Computed values

r2SCANh predicts that BiFeO6Sr2 (space group P21/c) has a calculated E_gap of 1.68 eV.

r2SCAN+rVV10 predicts that Cl2Co (space group P-3m1) has a calculated E_gap of 1.52 eV. As measured, Cl2Co (R-3m) has an optical gap of 3.35 eV (single crystal, charge-transfer absorption edge).